Task: estimate the DFT (PBE) result for Ce2Mn2Fe15 in No. 166.
Answer: density 8.10 g/cm^3, decomposition energy (negative if stable) 44 meV/atom, atomization energy per atom 4.73 eV per atom and density of states at the Fermi energy 1.25 per eV per atom

Task: estimate the r2SCAN meta-GGA result for Ba2SrWO6 in No. 4.
Answer: volume per atom 16.3 Å3/atom

Task: estimate the DFT (PBE) result for BaSiOS2 in No. 121.
Answer: ΔHf -1.87 eV per atom

Q: What does HSE06 hybrid DFT give for Sr2TiSnO6 in No. 14?
A: The computed energy band gap is 4.75 eV.

Q: What does r2SCAN meta-GGA give for MnBeB in No. 63?
A: The ΔHf is -0.27 eV per atom.

Task: estimate the DFT (PBE) result for Rb4Sn9 in No. 107.
Answer: ΔHf -0.23 eV per atom

Task: estimate the r2SCAN+rVV10 result for Tl3Cu3Ta2S8 in No. 5.
Answer: net magnetic moment μ 0.00 Bohr magnetons per atom

Q: What does r2SCANh give for CsSbF6 in R-3?
A: The net magnetic moment μ is 0.00 Bohr magnetons per atom.

Q: What does r2SCAN meta-GGA give for TaV2B4P in P-6m2?
A: The net magnetic moment μ is 0.00 Bohr magnetons per atom.

Q: What does HSE06 hybrid DFT give for CsBa2LuPa2O9 in No. 164?
A: The computed energy band gap is 5.18 eV.

Q: What does r2SCAN meta-GGA give for LiAlH4 in No. 20?
A: The volume per atom is 13.7 Å3/atom.
As measured, LiAlH4 (P21/c) has a volume of 11.47 Å³/atom (diffraction).

Task: estimate the r2SCAN meta-GGA result for Co2VSi in Fm-3m (no spin).
Answer: volume per atom 11.0 Å3/atom